Calculated properties

PBEsol gives rhombohedral SmTlSe2 in R-3m a density of states within about 0.2 eV of the Fermi level of 2.371 states/eV per atom, a mean Fermi velocity of 0.659 10⁵ m/s, a spin polarisation near the Fermi level of 94.59 % and a largest spin moment on one atom of 5.340 μB.
When unstrained AlN (P63mc) is measured, the volume is 10.43 Å³/atom (diffraction). revTPSS predicts that AlN (ε_biax = -2.25% in the (11-20) plane) has a volume of 10.2 Å³ per atom.
HSE06 predicts that tetragonal HgCd2S2Se in I-4m2 has a calculated band gap of 1.29 eV.
r²SCAN predicts that BeZn3S3Se in R3m has a volume of 18.9 Å³ per atom.
PBEsol predicts that orthorhombic TeO2 in Fdd2 ((001) in-plane biaxial strain of +3%, no out-of-plane cell relaxation) has an energy relative to the unstrained cell of 10.75 meV/atom and a mean in-plane stress, positive in tension of 3.423 GPa.
HISS gives orthorhombic Tl2H2I3Br in Fmm2 ((001) in-plane biaxial strain of +1%, no out-of-plane cell relaxation) a calculated band gap of 3.05 eV.
r²SCANh gives rhombohedral AlBP2 in R3m (under uniaxial strain of +2% in the [0001] direction, other dimensions fixed) a calculated smallest direct gap of 2.442 eV, an energy relative to the unstrained cell of 5.662 meV/atom and a uniaxial stress, positive in tension of 5.696 GPa.
PBEsol predicts that SrCuAgSiSSe3 in P1 has a mean electron mass of 0.22 electron masses.
rev-vdW-DF2 predicts that tetragonal Sc3CoPt2 in P4/mmm has a net moment of 0.09 μB per atom.
As measured, Cu (Fm-3m) has a volume of 11.81 Å³/atom (diffraction). EAM (force field) predicts that hcp Cu in P6_3/mmc has a volume of 12.0 Å³ per atom.
PET-OMat-S (machine-learned potential) predicts that tetragonal MgY2Al7 in P-4m2 has a volume of 20.6 Å³ per atom.
PBEsol predicts that monoclinic FeCo2InGa3 in C2/m (remark: doubtful) has a calculated band gap of 0.00 eV.
r²SCAN gives Ta2NbCN2 in Cm an energy of formation of -1.01 eV per atom.
PBEsol predicts that Na2TlPSe4 in I-42m (at 4 GPa) (remark: without LO-TO splitting) has a top optical phonon of 422 cm⁻¹.
M08-HX gives tetragonal BaBiO2I in I4mm (shear strain of +6.75% between the [100] and [001] directions) a calculated band gap of 5.56 eV.
r²SCAN predicts that Nb2TiMo in Fm-3m has a resistivity at 300 K of 26.4 μΩ cm.